{"formula": "In₂PAs", "sg": "#156", "xc": "GFN1-xTB (tight binding)", "volume [Å³ per atom]": 27}
{"formula": "TiVO₄", "sg": "#113", "xc": "DFT (PBE)", "volume [Å³ per atom]": 10}
{"formula": "cubic chromium nitride", "xc": "DFT-LDA", "remark": "not the ground state", "DOS within ~0.2 eV of EF [states/eV per atom]": 0.963, "average vF [10⁵ m/s]": 3.027, "spin polarization around the Fermi energy [%]": 28.50, "largest atomic spin magnetic moment [μ_B]": 1.352, "VRH shear modulus G [GPa]": 112.3, "Hill-averaged Young's modulus [GPa]": 302.2, "experimental value": "ordered moment = 2.4 μB (for Cr, in the orthorhombic phase below the Néel point, by neutron diffraction), Young's modulus = 400 GPa (298 K)"}
{"formula": "MnFe3Co2Ni2", "sg": "Fmmm", "case": "+1% biaxial strain in the (001) plane", "xc": "PET-OMat-S (machine-learned potential)", "volume [Å³ per atom]": 12}
{"formula": "delta-AuSn", "sg": "#194", "xc": "PBE+D3", "DOS within ~0.2 eV of EF [states/eV per atom]": 0.334, "average vF [10⁵ m/s]": 11.47}
{"formula": "CrV₄TaO₁₂", "sg": "#65", "xc": "DFT (PBE)", "volume [Å³ per atom]": 10}
{"formula": "TiMo", "sg": "#221", "xc": "DFT (PBEsol)", "volume [Å³ per atom]": 15}
{"formula": "Y₂OTe₂", "sg": "#187", "xc": "SevenNet-0+D3(BJ) (machine-learned potential)", "volume [Å³ per atom]": 27}